DFT results

At the r2SCAN level, B2 NdHg (remark: 4f moments left out) shows a net magnetization of 0.24 μ_B/atom.

According to PBEsol, barium cuprate [Pnma] has an average volume per atom of 15.7 Å3/atom.

According to r2SCAN+U, BaHoFe4O7 [C2] (remark: 4f moments left out) has a highest magnetic moment on any atom of 3.54 μB, a magnetisation μ0M of 0.00 T and a lowest energy among non-FM spin configurations, referenced to FM of -47 meV per magnetic atom.

At the r2SCAN level, Li6Hg2S5 [C2/m] shows a ρ_calc of 3.61 g/cm3, a decomposition energy ΔEd (compound minus competing phases) of 29 meV atom⁻¹ and a cohesive energy of 3.03 eV atom⁻¹.

At the r2SCAN+U level, magnesium fluoride [Fd-3m] shows a ρ_calc of 1.30 g/cm3. As measured, MgF2 (P42/mnm) has a density of 3.18 g/cm³ (Irtran 1).

According to r2SCAN, CaBe2Si2 [I4/mmm] (treated as non-magnetic) has an average volume per atom of 15.1 Å3/atom.

At the r2SCAN level, TaO [Pm-3m] shows a bulk elastic modulus of 284 GPa.

According to HSEsol, BaMg2Sb2 [I4/mmm] has a theoretical Eg^dir of 1.06 eV, a theoretical band gap with SOC of 0.68 eV, a ρ_calc of 4.77 g/cm3 and a decomposition energy ΔEd (compound minus competing phases) of 40 meV atom⁻¹. Measurements on BaMg2Sb2 (Al2CaSi2 type, P-3m1) find a density of 4.47 g/cm³ (X-ray density).

According to r2SCAN+rVV10, anti-Ruddlesden-Popper Sr4Sb2O [I4/mmm] has a ΔEf of -1.84 eV atom⁻¹.

At the HSE06 level, Zr2SnSe6 [P-31m] shows a theoretical Eg^dir of 0.83 eV.

At the r2SCAN level, CsHfF5 [C2/m] shows a net magnetization of 0.00 μ_B/atom.

According to r2SCAN+rVV10, CaMnIrO6 [P21] has an average volume per atom of 11.1 Å3/atom.

At the r2SCAN level, KCu4S4 [Imm2] shows a net magnetization of 0.00 μ_B/atom.

At the r2SCAN+U+rVV10 level, VTcCl6 [P-31m] shows an average volume per atom of 25.0 Å3/atom.

At the r2SCAN level, SrBe2P2 [I4/mmm] shows a ΔEf of -0.84 eV atom⁻¹.

At the PBEsol level, Y2CuO4 [Cmce] shows a ΔEf of -2.77 eV atom⁻¹.

At the r2SCAN level, CaCu3O4 [Pm-3n] shows a spin polarisation of the current along its most favourable direction of 0.0 %, a maximum altermagnetic spin splitting of 0.00 eV, a mean altermagnetic spin-splitting energy ⟨ΔE⟩ of 0.000 eV and an energy of the lowest non-altermagnetic order relative to the lowest altermagnetic order of -15.0 meV per magnetic atom.

According to PBEsol+DMFT at 600 K, paramagnetic, YFe4Pt2 [P42/mnm] (double counting: following, kelvin: 600) has a DMFT spectral gap in the paramagnetic state of 0.0 eV, a DMFT long-time local moment along one axis in the paramagnetic state, maximum over sites of 2.5 μB and a largest DMFT instantaneous local moment m_inst along the spin quantisation axis of 2.82 μB.

According to r2SCAN, cesium pertechnetate [Pnma] has a ρ_calc of 4.02 g/cm3, a decomposition energy ΔEd (compound minus competing phases) of -155 meV atom⁻¹ and a cohesive energy of 4.91 eV atom⁻¹.

At the r2SCAN+rVV10 level, CaNi(CN)2 [P3m1] shows a ρ_calc of 3.21 g/cm3, a cohesive energy of 5.60 eV atom⁻¹ and a D(EF) of 0.065 per eV per atom.

At the r2SCAN+U level, K2Mn3V2O9 [P-3m1] shows an average volume per atom of 14.7 Å3/atom.

According to HSE06, BaCu2SnS4 [Ama2] has a theoretical energy gap of 1.99 eV. Measurements on BaCu2SnS4 (trigonal, P31) find a band gap of 1.96 eV.

At the r2SCAN level, Y6Ni2Pb [Immm] shows a ΔEf of -0.37 eV atom⁻¹.

At the r2SCAN level, Fe7PtN [I-4m2] shows a net magnetization of 2.30 μ_B/atom.

At the PBEsol+DMFT at 600 K with a fixed double counting level, L10 CoPt (double counting: fixed, kelvin: 600) shows a magnetic-ion PDOS normalized to the total DOS at the poorer DMFT gap edge (0 when the gap is absent or determined by a wide band) of 0.0 % and a DMFT lasting moment m averaged over the Co sites of 1.4 μB.

According to HSEsol, Ca3BiO3Br3 [R3m] has a theoretical Eg^dir of 5.43 eV, a ρ_calc of 4.92 g/cm3 and a decomposition energy ΔEd (compound minus competing phases) of -20 meV atom⁻¹.

According to r2SCAN, CeYSc2O6 [Pmn21] has a ΔEf of -3.82 eV atom⁻¹.

According to r2SCAN, orthorhombic perovskite sodium iron trifluoride has a highest magnetic moment on any atom of 3.38 μB, a magnetisation μ0M of 0.00 T and a lowest energy among non-FM spin configurations, referenced to FM of -41 meV per magnetic atom. Experimentally, it has an ordered moment of 4.246 μB (for Fe, 2 K, neutron powder diffraction).

According to r2SCAN, Rb2CrW2O8 [C2/m] has an average volume per atom of 16.6 Å3/atom.

According to r2SCAN, KCuZrF7 [Cmcm] has a theoretical Eg^dir of 1.60 eV.

At the r2SCAN level, AgAl3Te5 [P21] shows an average volume per atom of 31.6 Å3/atom.

According to r2SCAN+U+rVV10, FeThI5Br [P1] has a highest magnetic moment on any atom of 3.64 μB, a magnetisation μ0M of 0.00 T and a lowest energy among non-FM spin configurations, referenced to FM of -1 meV per magnetic atom.